Task: estimate the DFT (LDA) result for cubic dirubidium sulfide (under an applied pressure of 2 GPa).
Answer: volume 32.9 Å3/atom
As measured, Rb2S (Fm-3m) at ambient pressure has a volume of 37.31 Å³/atom (diffraction).

Task: estimate the DFT-PBEsol result for Ti2AlC MAX phase (under biaxial strain of -2% in the (0001) plane).
Answer: room-temperature resistivity 11.2 μΩ·cm
Experiment gives unstrained Ti2AlC (P63/mmc) a resistivity of 23 μΩ cm (300 K).

Task: estimate the WC result for Al1 As1 B2 P2 (space group I-4m2) (remark: without LO-TO splitting).
Answer: highest optical phonon frequency at Γ 693 1/cm

Task: estimate the hybrid DFT (HSE06) result for zinc-blende boron monoarsenide (+2.4% (111) biaxial strain, out-of-plane dimension fixed).
Answer: theoretical smallest valence-to-conduction band gap at the same k-point 3.882 eV
When unstrained BAs (zinc blende, F-43m) is measured, the smallest direct gap is 4.12 eV (300 K, spectroscopic ellipsometry).

Task: estimate the DFT-PBEsol result for As1 B2 N1 (space group P-4m2) ([110] axis strained uniaxially by -1.5%).
Answer: minimum optical phonon frequency ω_min at the Γ point (imaginary modes negative) 304.3 1/cm

Task: estimate the DFT (r2SCAN) result for W2Ta (space group P-3m1).
Answer: c-axis resistivity–mean free path product 9.091 10⁻¹⁶ Ω m²

Q: What does DFT (r2SCAN) give for Al1 Mo2 N1 (space group P63/mmc)?
A: The enthalpy of formation is -0.28 eV per atom.

Task: estimate the DFT (LDA) result for rock-salt calcium monoselenide (remark: without LO-TO splitting).
Answer: highest optical phonon frequency at Γ 192 1/cm
Experimentally, CaSe (Fm-3m) has a highest zone-centre phonon of 168 cm⁻¹ (single crystal, infrared reflection).

Task: estimate the DFT-PBEsol result for AlSb (space group F-43m) (+1.5% uniaxial strain along [110]).
Answer: volume 29.4 Å3/atom
Measurements on unstrained AlSb (F-43m) find a volume of 28.86 Å³/atom (diffraction).

Q: What does DFT (r2SCAN) give for ZrNb2CN2 (space group I4/mmm)?
A: The enthalpy of formation is -1.15 eV per atom.

Q: What does DFT-PBEsol give for N1 Sc1 Ti2 (space group P63/mmc)?
A: The N(E) within ~0.2 eV of E_F is 1.110 states/eV per atom, the Voigt–Reuss–Hill shear modulus is 68.94 GPa, the E_Hill is 174.0 GPa, the elastic tensor component C11 is 249.3 GPa, the elastic tensor component C12 is 75.28 GPa and the elastic tensor component C13 is 55.49 GPa.

Task: estimate the DFT (r2SCAN) result for Hf1 Mo1 N2 (space group P-6m2).
Answer: enthalpy of formation -0.94 eV per atom

Task: estimate the DFT-PBEsol result for rock-salt strontium monotelluride (space group Fm-3m) (under biaxial strain of +1.2% in the (111) plane).
Answer: theoretical smallest valence-to-conduction band gap at the same k-point 2.261 eV
Experiment gives unstrained SrTe (Fm-3m) a smallest direct gap of 3.6 eV (optical spectroscopy).

Task: estimate the HSE06@PBE result for α-B (space group R-3m) (at 5 GPa).
Answer: theoretical smallest valence-to-conduction band gap at the same k-point 2.165 eV
Measurements on B (amorphous) find a smallest direct gap of 2.08 eV (298 K, onset of direct absorption, tentative assignment, 0.37 um film, optical absorption).

Task: estimate the DFT-PBEsol result for sodium indate (space group P63/mmc) (using the CuInO2 cell parameters) (remark: doubtful).
Answer: hole effective mass m_h* harmonically averaged over directions 1.952 m_e

Q: What does DFT-PBE give for D022 vanadium trialuminide ([110] axis strained uniaxially by -0.8%) (remark: without LO-TO splitting)?
A: The highest optical phonon frequency at Γ is 393 1/cm.

Task: estimate the DFT-PBEsol result for Ag1 Mo3 (space group P4/mmm).
Answer: N(E) within ~0.2 eV of E_F 0.927 states/eV per atom, ⟨v_F⟩ 3.476 10⁵ m/s, Voigt–Reuss–Hill shear modulus 66.75 GPa, E_Hill 181.0 GPa, elastic tensor component C11 258.5 GPa and elastic tensor component C12 189.2 GPa

Q: What does Stillinger-Weber (force field) give for Hg2SSe (space group P3m1)?
A: The elastic tensor component C44 is 19.19 GPa, the polycrystalline Poisson's ratio ν (Hill average) is 0.340, the v_L (polycrystal) is 3.313 km s⁻¹, the transverse sound velocity v_t of the polycrystalline aggregate is 1.631 km s⁻¹ and the Debye temperature from elastic wave velocities is 182.8 K.

Task: estimate the PET-MAD-S 1.6 (machine-learned potential) result for Be1 Se1 Te1 Zn1 (space group R3m) (under biaxial strain of -2% in the (0001) plane).
Answer: volume 22.0 Å3/atom

Task: estimate the DFT-PBEsol result for Hf1 Rh3 (space group Pm-3m) (under biaxial strain of -1.2% in the (001) plane).
Answer: room-temperature resistivity 10.6 μΩ·cm

Task: estimate the DFT-PBEsol result for Nowotny–Juza lithium zinc arsenide (under biaxial strain of -2% in the (001) plane).
Answer: volume 16.5 Å3/atom

Q: What does PET-MAD-S 1.6 (machine-learned potential) give for C1 Nb1 Ru1 Zr1 (space group P-6m2) (remark: without LO-TO splitting)?
A: The highest optical phonon frequency at Γ is 554 1/cm.

Task: estimate the DFT-PBE result for strontium digallide (space group P6/mmm).
Answer: volume 26.6 Å3/atom

Q: What does SevenNet-l3i5 (machine-learned potential) give for LiAlSi (space group F-43m) (at 5 GPa)?
A: The volume is 16.3 Å3/atom.
Measurements on LiAlSi (F-43m) at ambient pressure find a volume of 17.38 Å³/atom (diffraction).